DFT results

With HSE06@PBE, we obtain for the (110) surface of Ga2Al2PN3 (Fmm2) (11.9 Å film) an electron affinity of 3.38 eV.
With PBE+D3(BJ), we obtain for a nanosheet of trigonal ZrSSe (P3̄m1, trigonal) (3 layers) a cleavage energy of 0.44 J/m².
With PET-OMAD-S (machine-learned potential), we obtain for substitutional Ga on the Al site (Ga_{Al}) in Cr3Si-type Mo₃Al (1 in 8) a substitution energy of 0.16 eV.
With HSE03, we obtain for hexagonal K₆MgO₄ (P6₃mc, hexagonal) a theoretical widest gap near the Fermi level of 2.884 eV and a theoretical gap between filled and empty levels of 2.884 eV.
Calculations on a neutral O monovacancy (V_{O}) in cubic strontium titanium oxide (35-atom cell, from the pure elements) with MACE-MPA-0+D3(BJ) (machine-learned potential) yield a defect formation energy of 5.00 eV.
Calculations on a neutral P monovacancy (V_{P}) in monoclinic ordered GaP₀.₅As₀.₅ (Cm, monoclinic) (under -0.75% of biaxial strain in the (11-20) plane ({110} on the underlying cubic axes), 36-atom cell, from the pure elements) with r2SCAN+rVV10 (remark: doubtful: it includes the strain energy of another functional's geometry) yield a defect formation energy of 3.74 eV.
Calculations on the (0001) surface of Pt2Sn3 (P63/mmc) (19.5 Å film) with DFT-PBEsol yield a mean distance to the nearest neighbour of 2.720 Å, a distance between the film's outermost nuclei of 17.58 Å and a shortest distance between two atoms of 2.679 Å.
Calculations on rock-salt ZrN (Fm-3m) with DFT-PBEsol yield a density of states within about 0.2 eV of the Fermi level of 0.328 states/eV per atom and a mean Fermi velocity of 10.30 10⁵ m/s.
With PBE+D3(BJ), we obtain for a sheet of Sn2GeSe6 an electron affinity of 5.37 eV.
With DFT-PBEsol, we obtain for rhombohedral ordered InP₀.₂As₀.₈ (R3m, rhombohedral) an energy of formation of -0.19 eV per atom.
With DFT-PBEsol, we obtain for a (112̄0)-oriented rhombohedral ZnPtAs₂ surface (R3m, rhombohedral) (6.0 Å film) a work function of 4.89 eV.
With DFT-PBEsol, we obtain for substitutional Cu on the Co site (Cu_{Co}) in tetragonal CoPtSi₄ (P4/mmm, tetragonal) (1 in 4) a lattice constant a of 3.878 Å, a lattice constant c of 5.721 Å, a mean distance from the doped site to its 8 nearest neighbours of 2.421 Å and a change in volume per atom of 1.940 %.
With SevenNet-0 (machine-learned potential), we obtain for substitutional Cr on the Fe site (Cr_{Fe}) in hexagonal BaFe₂Al₉ (P6/mmm, hexagonal) (1 in 4) a substitution energy of 1.30 eV.
With DFT (LDA), we obtain for neutral antisite S on the Mo sublattice (S_{Mo}) in hexagonal ZrMoS₄ (P6̄m2, hexagonal) (54-atom cell) a density of states within about 0.4 eV of the Fermi level of 0.307 states/eV per atom.
Measurements on undoped MgSiAs2 (I-42d) find a band gap of 1.83 eV. With HSE06+D3(BJ), we obtain for neutral interstitial Si (Siᵢ) in chalcopyrite magnesium silicon arsenide (I4̄2d, tetragonal) (32-atom cell) a theoretical widest gap near the Fermi level of 1.372 eV and a theoretical gap between filled and empty levels of 1.372 eV.
Calculations on a nanosheet of rhombohedral Zn₂PBr (R3m, rhombohedral) (4 layers) with PBE+D3(BJ) (remark: doubtful) yield a work function of 4.13 eV.